Compound, Symmetry, System, Theory, Result, experiment
Sn₄BiPTe₄, "I4/m, #87", -, r2SCAN meta-GGA, calculated band-gap energy 0.00 eV, -
Ba3Bi4, Fdd2, -, r²SCAN+rVV10, ΔH_f -0.97 eV/atom, -
Sn₂GeTe₃, "Cmc2₁, #36", "temperature: 600, bands: hse06, carriers: holes, doping: 19", r²SCAN's bands fitted to HSE06's (with spin-orbit coupling), "energy gap E_g of the band structure used, at the HSE06+SOC level 0.56 eV", -
RhBO3, P6322, -, r2SCAN meta-GGA, calculated band-gap energy 1.40 eV, -
MgHgZn2Se4, I-42m, -, DD-r²SCANH with spin-orbit coupling, energy by which the lowest direct gap exceeds the band gap with the DD-r2SCANH functional 0.00 eV, -
GaSi₂PO₂N₄, "P1, #1", temperature: 300, r2SCAN meta-GGA, phonon thermal conductivity along the c axis at room temperature from r2SCAN Boltzmann transport calculations 45.35 W/m-K, -
MnCoNiSi, F-43m, -, r2SCAN meta-GGA, total magnetic moment per atom 1.47 μB per atom, -
AlGa₂Ni₂, "P3̄m1, #164", "(112̄0) slab, NSP calculation", r2SCAN meta-GGA, surface energy 1.59 J/m², -
trifluorosulfonium tetrafluoroborate ((SF₃)(BF₄)), "Cmc2₁, #36", -, r²SCAN+rVV10, ρ 2.21 g/cm^3; formation energy with respect to competing phases 19 meV/atom; cohesion energy 4.06 eV/atom, -
tetragonal strontium titanate, "I4/mcm, #140", -, HSE06 hybrid DFT, calculated band-gap energy 3.39 eV, "band gap 3.26 eV (perovskite, single crystal, 3 K, optical absorption)"
Be₇Cu₅Ni, "R3m, #160", -, r2SCAN meta-GGA, shear elastic modulus 92 GPa; modulus of elasticity in tension 231 GPa, -
Zn₂CdRb₂GeTe₆, "C2/c, #15", -, HSE06 hybrid DFT, calculated direct gap E_g^dir 1.22 eV, -